Compound; Symmetry; System; experiment; Theory; Remark; Result
rhombohedral dicalcium nitride; R-3m; -; a = 3.62 Å; PBE+D3; -; "lattice parameter along the a axis 3.562 Å; unit cell dimension c 18.780 Å"
spinel MnCr2S4; Fd-3m; -; volume 18.45 Å³/atom (diffraction); GGA-PBEsol; -; mean atomic volume 17 Å3/atom
BaEu2ZnO5; Pnma; -; -; r2SCANh; -; calculated energy gap 2.0 eV
tetragonal vanadyl molybdate; P4/n; -; a = 6.608, c = 4.265 Å; rVV10; -; "lattice parameter along the a axis 6.644 Å; unit cell dimension c 4.282 Å"
type-II clathrate Na₃Si₁₇; -; -; Debye temperature 575 K (type-II clathrate, calorimetric, heat capacity); BEEF-vdW; -; "sound velocity, longitudinal 7.82 km s⁻¹; S-wave velocity V_S 4.55 km s⁻¹; Debye temperature T_D 553 K"
orthorhombic LaFeO3; Pnma; -; saturation moment per atom 0.0088 μB (orthorhombic perovskite, single crystal, in a saturating field, weak ferromagnetic moment of canted antiferromagnet); DFT-LDA; -; magnetic moment 0.5 Bohr magnetons per atom
brucite magnesium hydroxide; P-3m1; -; shear modulus 33.4 GPa (Brillouin elastic constants), C11 156.7 GPa (brucite, trigonal, single crystal, 300 K, Brillouin scattering), C12 44.4 GPa (brucite (CdI2-type, trigonal), single crystal, 300 K, Brillouin spectroscopy), C13 12 GPa (brucite, trigonal, single crystal, 300 K, Brillouin scattering); PBE+D3; -; "modulus of elasticity in shear (isotropic) 42.1 GPa; effective isotropic Young modulus Y 101 GPa; isotropic Poisson's ratio 0.199; elastic stiffness coefficient c11 164 GPa; elastic stiffness coefficient c12 46.1 GPa; elastic stiffness coefficient c13 14.2 GPa"
2D layered perovskite cesium antimony iodide; -; -; a = 8.42, c = 10.386 Å; GGA-PBEsol; -; "lattice parameter along the a axis 8.348 Å; unit cell dimension c 10.304 Å"
olivine cadmium orthogermanate; -; -; band gap 3.15 eV (indirect); HSEsol; -; calculated energy gap 2.8 eV
thenardite (sodium sulfate); -; -; -; r2SCANh; -; electronic dielectric constant 2.15
orthorhombic neodymium gallate; -; -; Debye temperature 514.2 K (77 K, from elastic constants, ultrasonic elastic constants); DFT-LDA; -; "sound velocity, longitudinal 6.33 km s⁻¹; S-wave velocity V_S 3.35 km s⁻¹; Debye temperature T_D 497 K"
AlB2-type lutetium diboride; -; -; -; PET-OMat (a learned potential that was trained on PBE), at its own relaxed structure and not DFT's; -; formation energy from the elements -0.7 eV atom⁻¹
Cs2SnI6; Fm-3m; -; -; r2SCAN+D4; -; highest vibrational frequency at Γ including longitudinal-transverse optical splitting 175 cm^-1
GdPt; Pnma; -; formation enthalpy -218.6 kJ/mol (powder, direct synthesis calorimetry); optB88-vdW; -; formation energy from the elements -1.3 eV atom⁻¹
MnP-type palladium monogermanide; -; -; -; rVV10; -; formation energy from the elements -0.4 eV atom⁻¹
rhombohedral vanadium(III) chloride; R-3; -; volume 22.62 Å³/atom (diffraction); GGA-PBEsol; -; mean atomic volume 23 Å3/atom
BaTi5O11; P21/c; -; volume 11.77 Å³/atom (diffraction); GGA-PBEsol; -; mean atomic volume 12 Å3/atom
rutile iron(II) fluoride; -; -; formation enthalpy -711.3 kJ/mol (298 K); PET-OMATPES (a learned potential that was trained on r2SCAN), at its own relaxed structure and not DFT's; -; formation energy from the elements -2.4 eV atom⁻¹
zinc-blende BeS; F-43m; -; formation enthalpy -56.1 kcal/mol (298 K); HSE06 hybrid DFT; -; formation energy from the elements -1.2 eV atom⁻¹
AlB2-type tantalum diboride; -; -; -; vdW-DF3-opt2; -; "elastic stiffness coefficient c33 444 GPa; elastic stiffness coefficient c44 214 GPa; elastic stiffness coefficient c66 231 GPa"
CsCl-type nickel monoaluminide; -; -; volume 11.96 Å³/atom (diffraction); vdW-DF2; -; mean atomic volume 13 Å3/atom
half-Heusler LiCdP; F-43m; -; -; r2SCAN meta-GGA; -; formation energy from the elements -0.6 eV atom⁻¹
monoclinic potassium lutetium tungstate; -; -; -; HSE06+D3; -; formation energy from the elements -2.6 eV atom⁻¹
B27 iron monoboride; -; -; Young's modulus 343.23 GPa (293 K), Poisson's ratio 0.15; PBE+D3; -; "modulus of elasticity in shear (isotropic) 150 GPa; effective isotropic Young modulus Y 387 GPa; isotropic Poisson's ratio 0.291; elastic stiffness coefficient c11 400 GPa; elastic stiffness coefficient c12 268 GPa; elastic stiffness coefficient c13 202 GPa"
hexagonal Mo₃O₈Zn₂; P6₃mc; -; -; optB88-vdW; -; formation energy from the elements -2.0 eV atom⁻¹
InTe; Fm-3m; -; -; revTPSS; the same as its TO mode, since it is a metal in this method; ν_LO(Γ) 88.1 cm^-1
yellow-phase cesium lead iodide; -; -; -; rev-vdW-DF2; -; calculated energy gap 2.4 eV
monoclinic manganese phosphorus trisulfide; C2/m; geometry: r2SCAN-rVV10; band gap 3.0 eV; G0W0@HSE06; -; calculated smallest valence-to-conduction band separation at the same k-point 3.80 eV
sanbornite (barium disilicate); -; -; a = 13.53, b = 7.69, c = 4.63 Å (diffraction, on the paper's own axes); PBE0; -; "lattice parameter along the a axis 13.557 Å; unit-cell edge length b 7.714 Å; unit cell dimension c 4.663 Å"
Magnéli phase O₉V₅; -; -; a = 5.47 Å (four-circle X-ray diffraction, on the paper's own axes); GGA-PBE; -; "lattice parameter along the a axis 5.510 Å; unit-cell edge length b 7.055 Å; unit cell dimension c 8.402 Å; lattice angle β 75.23 deg"
ZrW2O8; P213; -; C44 26.2 GPa (alpha, cubic, single crystal, 300 K, pulse-echo ultrasound); BLYP; -; "elastic stiffness coefficient c33 134 GPa; elastic stiffness coefficient c44 27.7 GPa; elastic stiffness coefficient c66 27.7 GPa"
Mn3Sn; P63/mmc; -; -; HSEsol; -; Debye temperature T_D 316 K